Simulation summary

Q: What does PET-MAD-S 1.6 (machine-learned potential) give for cubic perovskite MgCsCl3?
A: The polycrystalline P-wave velocity is 4.469 km/s, the isotropic aggregate VS is 2.664 km/s and the elastic-constant Debye temperature TD is 296.1 K.

Q: What does r²SCAN0 give for Ga3P2As (space group P3m1) (+3% biaxial strain in the (0001) plane, other dimensions held)?
A: The computed smallest direct gap is 2.498 eV.

Task: estimate the DFT-PBEsol result for Nb3MoRu2 (space group P4/mmm).
Answer: C44 77.96 GPa, Voigt-Reuss-Hill Poisson ratio ν_VRH 0.358, polycrystalline P-wave velocity 5.875 km/s, isotropic aggregate VS 2.765 km/s and elastic-constant Debye temperature TD 369.6 K

Q: What does DFT-r2SCAN give for CoCaPH (space group R-3m)?
A: The minimum optical phonon frequency ω_min at the Γ point (imaginary modes negative) is 99.32 cm⁻¹.

Q: What does DFT-HSE06 give for NaLaTi2O6 (space group C2/m)?
A: The computed energy gap is 5.32 eV.

Q: What does LAK give for Cu3Pt (space group Pm-3m)?
A: The cell volume per atom is 13.2 Å3/atom.

Task: estimate the DFT (LDA) result for Sc2Ba2O5 (space group P4/mmm).
Answer: computed smallest direct gap 1.528 eV

Q: What does DFT-PBEsol give for InCu4Sc (space group F-43m) (ε_[001] = +0.8%, uniaxial)?
A: The minimum optical phonon frequency ω_min at the Γ point (imaginary modes negative) is 103.6 cm⁻¹.

Q: What does GW (G0W0 from HSE06) give for Ga2MgSe4 (space group I-42m)?
A: The computed energy gap is 2.75 eV.
Measurements on Ga2MgSe4 (defect chalcopyrite-like, tetragonal, I-4) find a band gap of 2.96 eV (powder, 300 K, UV-Vis-NIR diffuse reflectance).

Q: What does r²SCAN+D3(BJ) give for Al2SnSe (space group I-42d)?
A: The conduction-band effective mass is 0.36 m₀.

Task: estimate the rVV10 result for CAl4Cl6O (space group R3m).
Answer: computed smallest direct gap 2.438 eV

Task: estimate the DFT-PBEsol result for GaCoFeV (space group F-43m) (-0.8% equibiaxial strain in (001)) (remark: without LO-TO splitting).
Answer: highest-frequency Γ mode without LO–TO splitting 260 cm⁻¹

Task: estimate the HSE03+SOC result for ordered Si0.5Ge0.5 (space group Imm2).
Answer: computed smallest direct gap 1.533 eV

Q: What does DFT-r2SCAN give for Fe5V3 (space group R32) (remark: doubtful; without LO-TO splitting)?
A: The highest-frequency Γ mode without LO–TO splitting is 297 cm⁻¹.

Task: estimate the HSE03 result for HgLiRbF6 (space group P312).
Answer: minimum optical phonon frequency ω_min at the Γ point (imaginary modes negative) -525.9 cm⁻¹

Task: estimate the MACE-MPA-0 (machine-learned potential) result for ordered In0.5Ga2.5Te2 (space group Cm).
Answer: incompressibility 27 GPa